{"compound": "tetragonal BaMg(OH)4", "space_group": "P4/nmm, No. 129", "method": "HSE06", "calculated lowest direct bandgap [eV]": 4.27}
{"compound": "CaFe11O16", "space_group": "Pm", "method": "r2SCAN+U", "heat of formation [eV/atom]": -1.75}
{"compound": "hexagonal La3Co11Si4", "space_group": "P-62m, No. 189", "method": "PBE", "ρ_calc [g/cc]": 7.48, "decomposition energy ΔEd (compound minus competing phases) [meV/atom]": 74, "cohesive energy Ec [eV/atom]": 5.15, "electronic density of states at the Fermi level N(EF) [per eV per atom]": 1.03}
{"compound": "Ti2ZnB2", "space_group": "Pmmm", "method": "r2SCAN", "bulk modulus B0 [GPa]": 171}
{"compound": "trigonal Si4P3H7", "space_group": "P31m, No. 157", "method": "r2SCAN", "ρ_calc [g/cc]": 1.16, "cohesive energy Ec [eV/atom]": 3.29}
{"compound": "cubic MnPtBi", "space_group": "F-43m, No. 216", "method": "PBE", "heat of formation [eV/atom]": -0.13}
{"compound": "triclinic K3Fe4Cl12", "space_group": "P1, No. 1", "method": "r2SCAN+U+rVV10", "net spin moment [μB/atom]": 0.05}
{"compound": "CrSO4", "space_group": "C2/c", "method": "r2SCAN+rVV10", "ρ_calc [g/cc]": 3.40, "decomposition energy ΔEd (compound minus competing phases) [meV/atom]": 180, "cohesive energy Ec [eV/atom]": 4.71}
{"compound": "orthorhombic Nb4NiB4", "space_group": "Immm, No. 71", "method": "PBE", "net spin moment [μB/atom]": 0.00}
{"compound": "orthorhombic AgNiF3", "space_group": "Pmn21, No. 31", "method": "r2SCAN+U", "maximum local moment m_max [μ_B]": 1.74, "saturation magnetization [T]": 0.00, "energetic preference for ferromagnetism over the lowest-lying alternative ordering [meV per magnetic atom]": -9}
{"compound": "rhombohedral Lu3O4Cl", "space_group": "R-3m, No. 166", "method": "HSE06", "net spin moment [μB/atom]": 0.00}
{"compound": "cubic LaCu3Fe4O12", "space_group": "Im-3, No. 204", "method": "PBE+U", "net spin moment [μB/atom]": 0.00}
{"compound": "Ag2CuF6", "space_group": "P21/c", "method": "r2SCAN", "net spin moment [μB/atom]": 0.00}
{"compound": "GdFeC2", "space_group": "Amm2", "method": "r2SCAN+rVV10", "calculated band gap [eV]": 0.00}
{"compound": "YOs2C2", "space_group": "P-3m1", "method": "r2SCAN", "V/N [Å³/atom]": 13.3}
{"compound": "Cu5Si2S7", "space_group": "C2", "experiment": "Cu5Si2S7 (Cc): volume = 17.54 Å³/atom (diffraction)", "method": "PBE", "V/N [Å³/atom]": 17.9}
{"compound": "tetragonal CsTl4Cl5", "space_group": "P4/mmm, No. 123", "method": "HSE06", "calculated lowest direct bandgap [eV]": 3.25}
{"compound": "MgSiO2(OH)2", "space_group": "Pm", "method": "HSE06+D3", "heat of formation [eV/atom]": -2.19}
{"compound": "tetragonal LiHg2InTe4", "space_group": "I-42m, No. 121", "method": "HSE06", "calculated lowest direct bandgap [eV]": 1.20}
{"compound": "Cu2O(SO4)", "space_group": "Fddd", "experiment": "Cu2O(SO4) (C2/m): formation enthalpy = -927.6 kJ/mol (298 K)", "method": "HSE06", "heat of formation [eV/atom]": -1.05}
{"compound": "cubic Ru2SiTe4", "space_group": "Fd-3m, No. 227", "method": "HSE06", "calculated band gap [eV]": 0.00}
{"compound": "hexagonal KNa2Zn3Sb3", "space_group": "P-62m, No. 189", "method": "HSEsol", "calculated lowest direct bandgap [eV]": 1.04, "ρ_calc [g/cc]": 4.20, "decomposition energy ΔEd (compound minus competing phases) [meV/atom]": 52}
{"compound": "hexagonal NiTa3S6", "space_group": "P6322, No. 182", "method": "r2SCAN+rVV10", "ρ_calc [g/cc]": 7.74, "decomposition energy ΔEd (compound minus competing phases) [meV/atom]": -12, "cohesive energy Ec [eV/atom]": 6.01, "electronic density of states at the Fermi level N(EF) [per eV per atom]": 0.25}
{"compound": "cubic TaRuSb", "space_group": "F-43m, No. 216", "method": "r2SCAN+rVV10", "net spin moment [μB/atom]": 0.00}